Experiment gives Sr2SnS3F2 (Pnma) a volume of 20.79 Å³/atom (diffraction). With vdW-DF2, we obtain for Sr2SnS3F2 (Pnma) a volume of 22.6 Å³ per atom.

Experiment gives CuZn (Pm-3m) a volume of 12.77 Å³/atom (diffraction). Calculations on β-brass (CuZn) (Pm-3m) with vdW-DF2 yield a volume of 14.5 Å³ per atom.

Experimentally, FeBr2 (P-3m1) has a volume of 25.63 Å³/atom (293 K, diffraction). With PBE+D3, we obtain for FeBr2 (P-3m1) (remark: D3 may have made this false) a volume of 24.2 Å³ per atom.

As measured, BaCO3 (Pnma) has a volume of 15.23 Å³/atom (298 K, diffraction). Calculations on witherite (barium carbonate) with HSE06+D3 yield a volume of 14.8 Å³ per atom.

Calculations on Heusler Ni2TaAl with MACE-MPA-0 (a learned potential that was trained on PBE), at its own relaxed structure and not DFT's yield a volume of 13.3 Å³ per atom.

In the lab, Li2SiO3 (Cmc21) shows a volume of 9.83 Å³/atom (298 K, diffraction). With r²SCAN0, we obtain for Li2SiO3 (Cmc21) a volume of 9.6 Å³ per atom.

Calculations on Ta2AlC MAX phase (P63/mmc) with revPBE+D3 yield a volume of 13.9 Å³ per atom.

As measured, BaEr2CuO5 (Pnma) has a volume of 13.40 Å³/atom (diffraction). With r²SCAN+D3, we obtain for Er211 (Pnma) a volume of 13.2 Å³ per atom.

Measurements on Cd2Re2O7 (Fd-3m) find a volume of 12.13 Å³/atom (diffraction). With vdW-DF2, we obtain for cubic pyrochlore Cd2Re2O7 a volume of 13.3 Å³ per atom.

In the lab, TaAl3 (I4/mmm) shows a volume of 15.75 Å³/atom (293 K, diffraction). Calculations on D022 tantalum trialuminide (I4/mmm) with r²SCAN0 yield a volume of 15.5 Å³ per atom.

In the lab, Cd2SnO4 (Pbam) shows a volume of 12.51 Å³/atom (diffraction). With r²SCAN0, we obtain for orthorhombic cadmium stannate a volume of 12.4 Å³ per atom.

When BaZnF4 (Cmc21) is measured, the volume is 14.79 Å³/atom (10 K, diffraction). Calculations on barium zinc fluoride (Cmc21) (structure from r2SCAN relaxation) with AFQMC (remark: in a supercell of 12 atoms, carried to the infinite crystal by the RPA) yield a volume of 14.8 Å³ per atom.